First-principles data

With TPSS, we obtain for Ti₂NbHfSi₄ [Pmm2] (at 6 GPa) a calculated band gap of 0.00 eV.
With GFN1-xTB (tight binding), we obtain for Ti₃NbO₈ [C2/m] (+2.4% biaxial strain in the (100) plane) a volume of 9.7 Å³ per atom.
Measurements on MgTe (F-43m) find a band gap of 3.6 eV. With DFT (PBEsol), we obtain for rock salt magnesium telluride a calculated band gap of 0.44 eV.
Calculations on a nanosheet of Pt₂TiS₂Se₄ (+1% uniaxial strain along a shortest lattice vector) with SCAN yield a hole mass (harmonic mean over directions) of 0.380 m_e.